DFT results

formula & space group & system & observed & theory & result \\
\hline
BaCdTiSe4 & P2_1/m, #11 & +1% biaxial strain in the (100) plane & - & r²SCAN & calculated smallest direct gap 1.878 eV \\
C4H6N4O3S2 & P-1, #2 & at 3 GPa & - & HSE06+D3 & calculated smallest direct gap 4.399 eV \\
Rb4HfSe4 & I-42m, #121 & +2.25% biaxial strain in the (001) plane, other dimensions held & - & RS-DDH & calculated smallest direct gap 4.338 eV \\
C26H16O2 & P21/c & - & - & SCAN0 & calculated smallest direct gap 3.375 eV \\
BaAg2GeSSe3 & Cm, #8 & -1.5% uniaxial strain along [100] & - & HSE & calculated smallest direct gap 1.645 eV; energy relative to the unstrained cell 0.422 meV/atom; uniaxial stress, positive in tension -0.370 GPa \\
kyanite (Al2SiO5) & - & +3% uniaxial strain along [010] & unstrained Al2SiO5 (kyanite, P-1): band gap = 9.4 eV (300 K, normal-incidence specular reflectance) & M05 & calculated smallest direct gap 9.026 eV \\
Bi3NbO7 & C222_1, #20 & +0.8% biaxial strain in the (010) plane & - & HSE & calculated smallest direct gap 3.189 eV \\
Ba3ZnP2O & P4/mmm, #123 & at 3 GPa & - & HSE & calculated smallest direct gap 1.095 eV; hole mass (harmonic mean over directions) 0.342 m_e \\
Ta2O5 & Pbam & -2% uniaxial strain along [100] & unstrained Ta2O5 (Amm2): band gap = 4.0 eV (powder, diffuse reflectance) & HSE06@PBE & calculated smallest direct gap 4.907 eV \\
yttrium orthoaluminate & Pnma, #62 & -0.5% biaxial strain in the (001) plane & - & GGA-PBEsol & calculated smallest direct gap 5.639 eV \\
actinium oxide & P-3m1, #164 & -2% biaxial strain in the (0001) plane & - & HSEsol & calculated smallest direct gap 5.186 eV \\
RbNa2P & R3m, #160 & - & - & HSE & calculated smallest direct gap 0.571 eV \\
Sn3S5Te & P31m & - & - & rev-vdW-DF2 & calculated smallest direct gap 0.972 eV \\
wurtzite zinc sulfide & - & +1.2% shear strain between [1-100] and [11-20] & unstrained ZnS (P63mc): band gap = 3.87 eV & DD-r2SCANH & calculated smallest direct gap 3.776 eV \\
ordered Cd0.125Zn0.875O & P3m1, #156 & +2% biaxial strain in the (11-20) plane, other dimensions held & - & HSE & calculated smallest direct gap 1.706 eV; mean in-plane stress, positive in tension 5.711 GPa \\
SrSiCl6 & Fm-3m & - & - & HSEsol+SOC & calculated smallest direct gap 3.973 eV \\